DFT results

Within r2SCAN meta-GGA, an interstitial Zn atom in orthorhombic LaNi$_4$Si (Cmmm) (remark: with one Ni atom pushed out of its site, with the framework broken) is found to have a binding energy of an extra zinc atom to the host lattice of -1.82 eV. Cu2HgIn2S5 (C2221) was studied in HSE06 hybrid DFT, where its theoretical lowest direct bandgap equals 0.94 eV and its theoretical E$_g$ (with SOC) equals 0.93 eV. A neutral Ni monovacancy in orthorhombic TaCoNi$_2$ (Amm2) was studied in r2SCAN meta-GGA, where its change in net magnetic moment per vacancy equals 0.00 μB. tetragonal Tb$_2$Au$_2$In (P4/mbm) was studied in r2SCAN+rVV10, where its E$_f$ equals -0.93 eV/atom. Within HSE06 hybrid DFT, rhombohedral KCrS$_2$ (potassium chromium disulfide) (R$\bar{3}$m) is found to have a theoretical energy gap of 2.50 eV. tetragonal Ga$_4$SnSb$_2$Te (I$\bar{4}$2m) was studied in r2SCAN with spin-orbit coupling, where its electronic band gap E$_g$ at the r²SCAN+SOC level equals 0.26 eV. Within r2SCAN+U, tetragonal KBrF$_4$ (potassium tetrafluoridobromate(III)) (I4/mcm) is found to have an E$_f$ of -1.76 eV/atom. In the lab, it shows a formation enthalpy of -967.4 kJ/mol, or -1.671 eV/atom (quoted from Shagalov's 2010 dissertation). BaLa2CoO5 (P4/mbm) was studied in r2SCAN meta-GGA, where its mass density equals 6.83 g/cm³ and its cohesion energy equals 6.11 eV/atom. Within r2SCAN meta-GGA, an orthorhombic Sm$_2$CoC(001) slab (Immm) is found to have a γ$_{surf}$ of 0.69 J m-2. rhombohedral Sc$_3$MoO$_6$ (R$\bar{3}$) was studied in r2SCAN meta-GGA, where its theoretical lowest direct bandgap equals 1.81 eV. Within r2SCAN meta-GGA, hexagonal YNi$_4$In$_6$ (P$\bar{6}$m2) is found to have a mass density of 8.33 g/cm³, an E$_{hull}$ (compound itself excluded from the hull) of 102 meV atom⁻¹, a cohesion energy of 3.60 eV/atom and a Fermi-level density of states of 0.53 per eV per atom. Within r2SCAN+rVV10, an orthorhombic YScAl(001) slab (Cmcm) is found to have a WF of 3.53 eV. Within r2SCAN+U, tetragonal CuMnTe$_4$O$_{10}$ (P4$_2$/nbc) is found to have a theoretical energy gap of 1.46 eV. tetragonal ScNb$_2$O$_6$ (P4$_2$/mnm) was studied in r2SCAN meta-GGA, where its atomic volume equals 11.9 Å^3/atom. NASICON-type PbTi$_4$(PO$_4$)$_6$ was studied in r2SCAN+rVV10, where its atomic volume equals 12.8 Å^3/atom. an orthorhombic Ti$_2$Co$_7$(113) slab (Fmmm) was studied in r2SCAN meta-GGA, where its γ$_{surf}$ equals 2.44 J m-2. Within HSE06 hybrid DFT, GaGeSe (R-3m) is found to have a theoretical lowest direct bandgap of 1.02 eV. monoclinic Ce$_2$AlGe$_6$ (C2/m) was studied in r2SCAN meta-GGA, where its net magnetic moment μ equals 0.00 μB per atom. orthorhombic La$_3$SiO$_2$N$_3$ (Fmm2) was studied in r2SCAN meta-GGA, where its mass density equals 6.69 g/cm³, its E$_{hull}$ (compound itself excluded from the hull) equals 27 meV atom⁻¹ and its cohesion energy equals 6.39 eV/atom. Within GGA-PBEsol, SrIrIn2 (Cmcm) is found to have an E$_f$ of -0.41 eV/atom. Within r2SCAN meta-GGA, alpha-Cs2MoO4 (Pnma) is found to have an atomic volume of 23.2 Å^3/atom. In experiments on it, the volume is 23.15 Å³/atom (diffraction). an orthorhombic KAu$_2$Sn(201) slab (Pnma) was studied in r2SCAN meta-GGA, where its γ$_{surf}$ equals 0.40 J m-2. Within HSE06 hybrid DFT, Mg32C15Sb (Im-3m) is found to have a net magnetic moment μ of 0.00 μB per atom. Within HSE06 hybrid DFT, Lu2ZrO5 (Cmcm) is found to have an E$_f$ of -3.64 eV/atom. A Sb dopant on a Sn site in rhombohedral Sn$_2$O$_3$ (ditin trioxide) (R$\bar{3}$) was studied in the study of a defect in HSE06 (with r2SCAN+rVV10's lattice and size correction), where its defect acceptor ionization energy E$_A$ − E$_V$ calculated with HSE06 equals 2.18 eV, its HSE06 ionization energy of the deepest defect level, measured from the nearer band edge equals 1.07 eV and its HSE06 dopant donor ionization energy E$_C$ − E$_D$ equals 1.07 eV. Ag3InF7 (Cm) was studied in r2SCAN+rVV10 (remark: the magnetic order is undecided), where its net magnetic moment μ equals 0.09 μB per atom. a tetragonal La$_4$InSb$_2$(001) slab (I$\bar{4}$2d) was studied in r2SCAN+rVV10, where its γ$_{surf}$ equals 1.01 J m-2. trigonal LiMgGa$_4$ (P$\bar{3}$m1) was studied in r2SCAN meta-GGA, where its E$_f$ equals -0.12 eV/atom. Within r2SCAN meta-GGA, the (101) surface of MnPd7P2 (I4/mmm) is found to have a γ$_{surf}$ of 1.36 J m-2. Within r2SCAN+rVV10, the (130) facet of orthorhombic ScGe$_2$ (scandium digermanide) (Cmcm) is found to have a γ$_{surf}$ of 1.28 J m-2. triclinic La$_{27}$Ir$_{17}$Au (P1) was studied in r2SCAN meta-GGA, where its mass density equals 9.89 g/cm³, its E$_{hull}$ (compound itself excluded from the hull) equals 17 meV atom⁻¹, its cohesion energy equals 5.86 eV/atom and its Fermi-level density of states equals 0.76 per eV per atom. Rb2B2Se7 (C2/c) was studied in r2SCAN meta-GGA, where its shear modulus equals 7 GPa and its Young's modulus (Y) equals 19 GPa.